Computed values

PBE predicts that cubic CaZrO₃ has an atomic volume of 14 Å^3/atom. In experiments on it, the volume is 12.99 Å³/atom (diffraction).
MEAM (force field) gives orthorhombic Co₂Ni₅ (space group Immm) (-1% [100] uniaxial strain) an atomic volume of 11 Å^3/atom.
LDA predicts that chalcopyrite AgAlSe₂ (space group I4̄2d) has an atomic volume of 24 Å^3/atom. Experiment gives it a volume of 23.83 Å³/atom (diffraction).
PBEsol predicts that Ge2SbPO (space group Cm) has an atomic volume of 22 Å^3/atom.
PBEsol gives rhombohedral ordered ScGa₀.₅Al₀.₅S₃ (space group R3) an atomic volume of 19 Å^3/atom.
PBE predicts that Sn4S5SeTe2 (space group Cm) (+3% biaxial strain in the (010) plane) has an atomic volume of 29 Å^3/atom.
PBE predicts that orthorhombic Na₃TiF₈ (space group Cmcm) has an atomic volume of 15 Å^3/atom.
PBE predicts that monoclinic NaNiSe₂ (space group C2/c) (+2% (001) biaxial strain) has an atomic volume of 23 Å^3/atom.
EAM (force field) predicts that rhombohedral NiFe (space group R3̄m) (+1% (0001) biaxial strain) has an atomic volume of 11 Å^3/atom. As measured, unstrained NiFe (P4/mmm) has a volume of 11.49 Å³/atom (diffraction).
LAK gives hexagonal HfMoN₂ (space group P6̄m2) (pressurized to 6 GPa) an atomic volume of 11 Å^3/atom.
PBE predicts that SnWSe5 (space group I4mm) has an atomic volume of 48 Å^3/atom.
r2SCAN predicts that orthorhombic ScTaO₄ (space group Cmmm) has an atomic volume of 12 Å^3/atom.
MACE-MPA-0 (machine-learned potential) predicts that orthorhombic CoNiSi₂ (space group Pmn2₁) has an atomic volume of 12 Å^3/atom.
PBEsol gives LiInHf2O6 (space group Pmm2) an atomic volume of 14 Å^3/atom.
EAM (force field) predicts that monoclinic Fe₃Pt₃PdNi₅ (space group Pm) (+1% [100] uniaxial strain) has an atomic volume of 12 Å^3/atom.
PET-OMat-S (machine-learned potential) predicts that spinel Sn₃N₄ has an atomic volume of 14 Å^3/atom.